Calculated properties

Compound, Space group, System, measured, Theory, Remark, Result
O6Pb2ReTi, No. 225, -, -, DFT-PBEsol, -, volume 12.2 Å^3/atom
InGa2P3, Cm, +2.25% uniaxial strain along [100], -, DFT (LDA), -, volume 21.6 Å^3/atom
fcc platinum, -, -, volume 15.08 Å³/atom (diffraction), DFT-PBE, -, volume 15.6 Å^3/atom
CSi3, No. 160, -2% [0001] uniaxial strain, -, Tersoff (force field), -, elastic strain energy 4.359 meV atom⁻¹; stress along the uniaxial loading direction (positive for tension) -4.829 GPa
CN5Nb6, No. 10, -, -, SCAN, -, DOS near EF (about ±0.4 eV) 0.420 states/eV per atom
Pb3ZrTi2O9, Pm, +1.5% biaxial strain in the (001) plane, -, DFT-PBEsol, -, elastic strain energy 3.240 meV atom⁻¹; mean biaxial stress (tension positive) 2.917 GPa
In5AlN6, P3m1, -1.5% biaxial strain in the (0001) plane, -, PBEsol+D3, -, volume 14.5 Å^3/atom
ScTaO4, P-4m2, -, -, HSEsol, -, computed bandgap energy 4.00 eV
MgIn2Se4 (magnesium indium selenide), No. 122, -, -, MACE-MPA-0+D3(BJ) (machine-learned potential), -, volume 25.8 Å^3/atom
t-tellurium, -, pressurized to 6 GPa, Te (P3221) at ambient pressure: highest zone-centre phonon 141 cm⁻¹ (Raman at room temperature), r2SCAN+D3(BJ), without LO-TO splitting, ω_max(Γ) 138 cm⁻¹
AgBe4Zn, No. 216, -, -, PET-OMat-S (machine-learned potential), without LO-TO splitting, ω_max(Γ) 703 cm⁻¹
NbTi3O8, Pmm2, -, -, MACE-MPA-0 (machine-learned potential), -, Hill-averaged shear modulus GH 25.35 GPa; Hill Young's modulus EH 70.03 GPa
PbHgBr4, -, "sheet, on the lattice of CdHgBr4", -, WC, -, computed bandgap energy 2.11 eV
orthorhombic ZnGeN2, Pna21, -, band gap 3.2 eV, HSE06@PBE, -, computed bandgap energy 3.00 eV
InGa4P3As2, R3m, -, -, PET-OMAD-S (machine-learned potential), -, volume 22.2 Å^3/atom
PbTe2Zn, No. 186, -, -, DFT-r2SCAN, -, computed min. direct gap 1.132 eV
GeSiTiZr, No. 6, pressurized to 6 GPa, -, DFT (LDA), -, DOS near EF (about ±0.2 eV) 0.261 states/eV per atom
AlPO4 (aluminum orthophosphate), No. 4, biaxially strained by +3% in the (010) plane, "unstrained AlPO4 (berlinite, P3121): density 2.56 g/cm³", DFT-PBE, -, unit cell dimension a 5.239 angstrom; b 8.490 angstrom; lattice constant c 5.317 angstrom; ρ 1.967 g cm⁻³; average nearest-neighbor distance 1.572 angstrom; shortest Al–X distance (X in the first shell) 1.744 angstrom
L12 Fe3Pd, -, pressurized to 3 GPa, -, DFT-PBEsol, -, DOS near EF (about ±0.2 eV) 1.065 states/eV per atom; average vF 2.886 10⁵ m/s; near-EF spin polarization -75.77 %; max. atomic spin moment ms 2.771 μB
STaTe, No. 160, at the lattice parameters of ReSTe, -, r2SCAN+D3(BJ), -, average nearest-neighbor distance 2.547 angstrom; Ta-site bond length averaged over the 3 nearest neighbours 2.421 angstrom
As2Br3Ca6Cl3, No. 47, biaxially strained by -4.5% in the (001) plane, -, DFT-PBEsol, -, volume 25.5 Å^3/atom
As2Nb3P2Ta, No. 8, "uniaxial strain ∥ [010]: -2.4%, transverse dimensions constant", -, DFT-PBE, -, elastic strain energy 9.448 meV atom⁻¹; stress along the uniaxial loading direction (positive for tension) -7.663 GPa
AlGaO6Sc2, No. 187, pressurized to 4 GPa, -, DFT-PBE, -, computed min. direct gap 3.737 eV
Cd3SSeTe, No. 9, -, -, DFT-PBE, -, effective mass of electrons 0.07 m_0